Simulation summary

Task: estimate the DFT (LDA) result for hexagonal LaCrGe3 (space group #194).
Answer: density of states within about 0.2 eV of the Fermi level 0.403 states/eV per atom, spin polarisation near the Fermi level -36.85 % and largest spin moment on one atom 1.312 μB
As measured, it has an ordered moment of 1.25 μB (hexagonal BaNiO3-type, for Cr).

Task: estimate the DFT-r2SCAN result for Co3NiSi8 (space group C2/m) (+0.5% uniaxial strain along [010]).
Answer: calculated band gap 0.0 eV

Q: What does PET-OMat-S (machine-learned potential) give for monoclinic Pb6SeS5 (space group #12) (-1.5% biaxial strain in the (010) plane)?
A: The volume is 27 Å³/atom.

Task: estimate the SevenNet-l3i5+D3(BJ) (machine-learned potential) result for HfSnS4 (space group P2/m) (-1.5% biaxial strain in the (100) plane) (remark: without LO-TO splitting).
Answer: highest zone-center phonon frequency 334 cm-1

Task: estimate the DFT-PBE result for trigonal ordered Cd0.5Zn0.5Te (space group #156).
Answer: mean electron effective mass 0.06 m_e

Q: What does SevenNet-l3i5 (machine-learned potential) give for NaAgH2O2 (space group Pm) (remark: without LO-TO splitting)?
A: The highest zone-center phonon frequency is 3692 cm-1.

Task: estimate the PBE+D3(BJ) result for 1T-SnSe2 (space group P-3m1) (+1.5% uniaxial strain along [1-100], other dimensions held).
Answer: mean distance to the nearest neighbour 2.730 Å, shortest distance from Se to its first shell of neighbours 2.730 Å and longest distance from Se to its first shell of neighbours 2.747 Å

Q: What does DFT-PBEsol give for IrAg2CuAl2 (space group P-4m2) (at 12 GPa)?
A: The density of states within about 0.2 eV of the Fermi level is 0.320 states/eV per atom.

Task: estimate the HSE06@PBE result for Ga6S7 (space group P21/m) (remark: doubtful: the step to a band edge, which was taken from another method's bands, may not hold here).
Answer: calculated band gap 0.6 eV

Q: What does WC give for trigonal Sn2HgSeTe2 (space group #164) (-1.5% biaxial strain in the (0001) plane)?
A: The density of states within about 0.2 eV of the Fermi level is 0.445 states/eV per atom.

Q: What does DFT-r2SCAN give for tetragonal Sr2ScNbO6 (space group #123)?
A: The volume is 13 Å³/atom.

Q: What does PBE+D3(BJ) give for tetragonal InNbS4 (space group #82)?
A: The mean electron effective mass is 0.56 m_e.

Task: estimate the HSE06@PBE result for trigonal YGa2N3 (space group #156).
Answer: calculated smallest direct gap 2.316 eV

Task: estimate the DFT-HSE06 result for an isolated sheet of GeSe.
Answer: calculated band gap 1.3 eV

Task: estimate the DFT-PBE result for Al4Te2SeS (space group Pm).
Answer: volume 29 Å³/atom

Task: estimate the DFT-PBE result for rhombohedral ordered Ga0.4Al0.6P0.6As0.4 (space group #160) (+2.25% uniaxial strain along [0001]).
Answer: mean transverse strain -0.400 %

Task: estimate the PBE+U result for triclinic K4Mn3O6 (space group #2).
Answer: lattice constant a 5.723 Å, lattice constant b 5.754 Å and lattice constant c 8.198 Å

Task: estimate the MACE-MPA-0+D3(BJ) (machine-learned potential) result for tetragonal SrAl2ZrO6 (space group #123).
Answer: formation energy -3.2 eV/atom

Q: What does MACE-MPA-0 (machine-learned potential) give for monoclinic Cs2AuCuO2 (space group #12)?
A: The formation energy is -1.0 eV/atom.

Task: estimate the DFT-PBEsol result for tetragonal Zr5CN4 (space group #87) (remark: doubtful: it includes the strain energy of another functional's geometry).
Answer: formation energy -1.8 eV/atom

Q: What does GW (G0W0 from PBE) give for tetragonal TlAlSe2 (space group #140) (+2.25% biaxial strain in the (100) plane)?
A: The calculated smallest direct gap is 1.238 eV.

Task: estimate the DFT-PBEsol result for hexagonal La2LuScO6 (space group #187).
Answer: mean electron effective mass 1.00 m_e

Task: estimate the PBE+U result for spinel MnIn2O4 (+1.5% biaxial strain in the (001) plane, other dimensions held).
Answer: largest spin moment on one atom 4.718 μB

Q: What does GFN1-xTB (tight binding) give for hexagonal TiC (space group #194) (+1% biaxial strain in the (10-10) plane)?
A: The volume is 12 Å³/atom.
Measurements on unstrained TiC (Fm-3m) find a volume of 10.13 Å³/atom (diffraction).

Task: estimate the MACE-MPA-0 (machine-learned potential) result for MnP-type NiSi (space group #62).
Answer: energy relative to the P213 structure -53.20 meV/atom

Q: What does DFT-PBE give for monoclinic ordered Zr1.5Ti0.5NbN3 (space group #6) (+3% uniaxial strain along [100], other dimensions held)?
A: The mean distance to the nearest neighbour is 2.219 Å, the shortest distance from N to its first shell of neighbours is 2.165 Å and the longest distance from N to its first shell of neighbours is 2.457 Å.

Task: estimate the GFN1-xTB (tight binding) result for trigonal TiS2 (space group #164) (+3% biaxial strain in the (0001) plane, other dimensions held) (remark: doubtful: it relaxed to a cell whose proportions differ from the given one's by over 8%; without LO-TO splitting).
Answer: highest zone-center phonon frequency 297 cm-1

Q: What does DFT-PBE give for tetragonal SrTiO3 (space group #99) (+1.6% biaxial strain in the (001) plane) (remark: doubtful: the cell's symmetry or starting geometry may have kept it from a lower structure)?
A: The lowest optical phonon at the zone centre (negative if imaginary) is -202.2 cm⁻¹.

Task: estimate the GFN1-xTB (tight binding) result for wurtzite CuI (space group #186).
Answer: lowest optical phonon at the zone centre (negative if imaginary) 44.45 cm⁻¹

Q: What does PET-OMAD-S (machine-learned potential) give for trigonal WNb2C3 (space group #164) (-1% biaxial strain in the (0001) plane)?
A: The energy relative to the unstrained cell is 2.519 meV/atom and the mean in-plane stress, positive in tension is -3.793 GPa.

Q: What does PET-OMat-S (machine-learned potential) give for K2HgO2 (space group I4/mmm) (-0.5% uniaxial strain along [110])?
A: The volume is 23 Å³/atom.
Experimentally, unstrained K2HgO2 (I4/mmm) has a volume of 21.47 Å³/atom (diffraction).

Q: What does DFT-PBEsol give for monoclinic Ge2Bi2Te5 (space group #8) (-2% biaxial strain in the (010) plane)?
A: The volume is 30 Å³/atom.